DFT results

HSE gives Sb2Se2S (R-3m) a theoretical lowest direct bandgap of 0.36 eV and a theoretical E_g^SOC of 0.24 eV. In experiments on Sb2Se2S (alloy, Pnma), the band gap is 1.25 eV (nanostructure, optical absorption).
r²SCAN predicts that Li2SnN2 (P-3m1) has an enthalpy of formation of -0.38 eV atom⁻¹.
r²SCAN predicts that a (101) slab of Sm₃SiS₆Cl (P2₁) has a specific surface energy of 0.59 J m-2.
r²SCAN predicts that a (114) slab of Fe₅Ga₂Si (I4/mmm) (slab: large) has an E_ads(F) from r2SCAN of -1.029 eV.